compound	symmetry	system	experiment	functional	remark	result
Cd4HgS2Te3	Cm	-	-	Stillinger-Weber (force field)	-	K0 50 GPa
AuBa2O6V	I4/mmm	-	-	PBE+U	-	mean atomic volume 13.9 Å^3/atom
PbSiS4	I-4	-	-	PET-OMAD-S (machine-learned potential)	-	mean atomic volume 26.3 Å^3/atom
MgTe2Zn	P3m1	ε_biax = +0.8% in the (0001) plane	-	PBE+D3(BJ)	-	theoretical E_gap 1.33 eV
OSb4Se4Te	Cm	-	-	MACE-MPA-0+D3(BJ) (machine-learned potential)	-	mean atomic volume 26.0 Å^3/atom
FeNi	Pm-3m	-	Fe0.5Ni0.5 (alloy, Fm-3m): saturation moment per atom = 1.65 μB (magnetisation)	DFT-LDA	-	net spin moment 1.71 μB/atom
RhPtCo3Al10	Pm	-	-	GGA-PBEsol	-	DOS within ~0.4 eV of EF 0.429 states/eV per atom
GeNi3PtSi3	Pm	uniaxial [100] strain of -3%	-	GGA-PBEsol	doubtful	elastic strain energy 7.553 meV atom⁻¹
strontium gallium tantalate	I4/m	-	volume = 12.27 Å³/atom (298 K, diffraction)	DFT-LDA	-	mean atomic volume 11.9 Å^3/atom
zinc sulfide	P63/mmc	-	ZnS (zincblende, F-43m): static permittivity = 8.1	GGA-PBEsol	-	static dielectric constant 80.2
NiSi2Zr	Pmn21	-	-	PET-OMat-S (machine-learned potential)	-	mean atomic volume 14.5 Å^3/atom
BaO2SeZr	P4/mmm	-	-	GGA-PBE	-	mean atomic volume 20.3 Å^3/atom
HfS2Se2Ti	P3m1	-	-	optB86b-vdW	-	mean atomic volume 21.9 Å^3/atom
AlBiLaO6Sc	R3	uniaxial [1-100] strain of -2.4%	-	GGA-PBE	-	unit-cell edge length c 13.98 Å; calculated density 6.457 g cm⁻³; average nearest-neighbor distance 2.035 Å; smallest first-neighbour distance of scandium 2.081 Å; longest Sc bond length in the first coordination shell 2.234 Å; average Poisson strain 0.754 %
Hf3P2S3	P-62m	(0001) in-plane biaxial strain of +1%, no out-of-plane cell relaxation	-	GGA-PBE	-	average nearest-neighbor distance 2.583 Å; smallest first-neighbour distance of hafnium 2.501 Å; longest Hf bond length in the first coordination shell 2.827 Å
HfO4Sn	P-3m1	-	-	DFT-LDA	-	mean atomic volume 12.9 Å^3/atom